First-principles data

PBEsol+U run on yavapaiite-type BaMoP2O8 finished: maximum spin magnetic moment on a single atom = 1.623 μ_B; vs expt.: ordered moment = 1.42 μB (monoclinic yavapaiite-type, for Mo, 1.5 K, neutron powder diffraction)
MACE-MPA-0 (machine-learned potential) run on Sr2ZrTiO6 [P4mm] finished: atomic volume = 13.7 Å³ per atom
PBE+U run on Sr3IrMnO7 [I4mm] finished: E_form = -2.41 eV/atom
PET-OMat-S (machine-learned potential) run on RuNiSi2 [Pmc21] finished: incompressibility = 191 GPa